Formula; Space group; System; Method; Remark; Result; experiment
tungstenite (WS₂); P6₃/mmc, hexagonal; neutral argon in an interstitial position, 24-site supercell; AM05; -; "calculated largest energy gap near the Fermi level 0.722 eV; calculated energy gap between occupied and unoccupied states 0.722 eV"; undoped WS2 (P63/mmc): band gap = 1.35 eV (indirect)
ScBiTe3; -; neutral Sc vacancy in a sheet, 35-atom cell; DFT-HSE06; -; "calculated largest energy gap near the Fermi level 0.992 eV; calculated energy gap between occupied and unoccupied states 0.520 eV; net μ_spin per cell 3 μB; maximum atom-resolved spin moment 0.511 μB"; -
CuPN2; I-42d; In substituting for Cu, 25% In; PBE0; doubtful; calculated largest energy gap near the Fermi level 1.651 eV; -
orthorhombic Mg₂SiO₄; Cmc2₁, orthorhombic; substitutional cobalt impurity at the magnesium site (6-fold site), 8.33% Co-doped; DFT-HSE06; -; "calculated largest energy gap near the Fermi level 4.697 eV; calculated energy gap between occupied and unoccupied states 4.697 eV; net μ_spin per cell 3 μB; maximum atom-resolved spin moment 2.639 μB"; undoped Mg2SiO4 (forsterite, Pnma): band gap = 8.7 eV (300 K, normal-incidence specular reflectance)
CdHgSe2; I-42d; neutral Cd vacancy, 32-atom cell; vdW-DF; -; "calculated largest energy gap near the Fermi level 0.253 eV; calculated energy gap between occupied and unoccupied states 0.000 eV"; -
orthorhombic Cd₄S₃Se; Pmn2₁, orthorhombic; substitutional aluminum impurity at the cadmium site (site 1 of 3), 1-in-16 replacement; DFT-PBEsol; -; "calculated largest energy gap near the Fermi level 0.959 eV; calculated energy gap between occupied and unoccupied states 0.000 eV"; -
monoclinic MgZn₅SSe₅; Cm, monoclinic; neutral selenium vacancy defect (site 1 of 5), 36-site supercell; DFT-PBEsol; -; "calculated largest energy gap near the Fermi level 1.666 eV; calculated energy gap between occupied and unoccupied states 1.666 eV"; -
monoclinic GeSi₅; Cc, monoclinic; substitutional phosphorus impurity at the silicon site (site 3 of 5), 1-in-60 replacement; mBJ; doubtful: the cells may differ in a second way, such as a distortion that only some of them made, so their differences needn't come from the stated change; calculated largest energy gap near the Fermi level 1.126 eV; -
orthorhombic ZnP₂O₄H₄; Pmma, orthorhombic; substitutional sulfur impurity at the oxygen site (2-fold site), 1-in-16 replacement; HISS; -; "calculated largest energy gap near the Fermi level 5.414 eV; calculated energy gap between occupied and unoccupied states 5.414 eV"; -
monoclinic magnesium cadmium zinc sulfide (Mg₂Cd₃Zn₃S₈); Pm, monoclinic; neutral fluorine in an interstitial position, 32-site supercell; DFT-HSE06; -; "calculated largest energy gap near the Fermi level 2.881 eV; calculated energy gap between occupied and unoccupied states 0.000 eV"; -
rock salt SnSe; Fm-3m, cubic; substitutional cobalt impurity at the tin site, 6.25% Co-doped; HSE12; -; "calculated largest energy gap near the Fermi level 0.312 eV; calculated energy gap between occupied and unoccupied states 0.312 eV; maximum atom-resolved spin moment 2.667 μB"; undoped SnSe (orthorhombic GeSe-type, Pnma): band gap = 0.92 eV
monoclinic AgHS; C2/m, monoclinic; -; rSCAN; -; "calculated largest energy gap near the Fermi level 0.854 eV; calculated energy gap between occupied and unoccupied states 0.854 eV"; -
zinc blende AlSb; -; substitutional platinum impurity at the aluminum site, 1-in-27 replacement; DFT (LDA); doubtful; calculated largest energy gap near the Fermi level 0.599 eV; undoped AlSb (F-43m): band gap = 1.6 eV
monoclinic TeOSe; P2₁/m, monoclinic; substitutional antimony impurity at the selenium site, 1-in-8 replacement; DSH; doubtful; calculated largest energy gap near the Fermi level 0.863 eV; -
chalcopyrite AgAlSe₂; I-42d, tetragonal; substitutional antimony impurity at the selenium site, 1-in-16 replacement; DFT-HSE06; -; "calculated largest energy gap near the Fermi level 0.847 eV; calculated energy gap between occupied and unoccupied states 0.847 eV; net μ_spin per cell 1 μB; maximum atom-resolved spin moment 0.283 μB"; undoped AgAlSe2 (I-42d): band gap = 2.7 eV (powder, diffuse reflectance)
rhombohedral rubidium potassium bismuth iodide (RbK₂BiI₆); R3, rhombohedral; -; GW (G0W0@r2SCAN); -; "calculated largest energy gap near the Fermi level 5.019 eV; calculated energy gap between occupied and unoccupied states 5.019 eV"; -
thortveitite-type In₂Si₂O₇; -; substitutional silver impurity at the indium site, 1-in-6 replacement; HSEsol; -; "calculated largest energy gap near the Fermi level 2.267 eV; calculated energy gap between occupied and unoccupied states 1.826 eV; net μ_spin per cell 2 μB; maximum atom-resolved spin moment 0.873 μB"; -
CsB3H8; Cmcm; C substituting for B (5-fold site), 1 in 18; DFT-PBEsol; doubtful; calculated largest energy gap near the Fermi level 2.902 eV; -
In2Al5P4As3; R3m; -; DFT-HSE06; -; "calculated largest energy gap near the Fermi level 1.389 eV; calculated energy gap between occupied and unoccupied states 1.389 eV"; -
GaS; R-3m; Pd substituting for S, 1 in 14; HSE06+D3; -; "calculated largest energy gap near the Fermi level 2.089 eV; calculated energy gap between occupied and unoccupied states 2.089 eV"; GaS (3-layer polytype, R-3m): band gap = 2.55 eV (film, room-temperature photoluminescence)
trigonal potassium rhodium telluride (KRhTe₂); P-3m1, trigonal; substitutional iridium impurity at the rhodium site, 1-in-9 replacement; DFT-r2SCAN; -; "calculated largest energy gap near the Fermi level 0.747 eV; calculated energy gap between occupied and unoccupied states 0.747 eV"; -
c-Zr₃N₄; I-43d, cubic; -; DFT-HSE06; -; "calculated largest energy gap near the Fermi level 1.557 eV; calculated energy gap between occupied and unoccupied states 1.557 eV"; band gap = 1.6 eV (cubic (c-Zr3N4))
RbMgBO3; P213; -; DFT (LDA); -; "calculated largest energy gap near the Fermi level 4.310 eV; calculated energy gap between occupied and unoccupied states 4.310 eV"; -
triclinic In₄Al₃P₆Sb; P1, triclinic; substitutional germanium impurity at the phosphorus site (site 1 of 6), 1-in-12 replacement; DFT-HSE06; -; "calculated largest energy gap near the Fermi level 1.457 eV; calculated energy gap between occupied and unoccupied states 0.000 eV"; -